Computed values

C49 hafnium disilicide (space group No. 63)
functional: PBE
volume per atom: 16.4 Å³/atom
lab value: volume = 16.23 Å³/atom (diffraction)

wurtzite cadmium sulphide, ε_biax = +1.5% in the (0001) plane
functional: Stillinger-Weber (force field)
volume per atom: 25.4 Å³/atom
lab value: unstrained CdS (P63mc): volume = 25.12 Å³/atom (diffraction)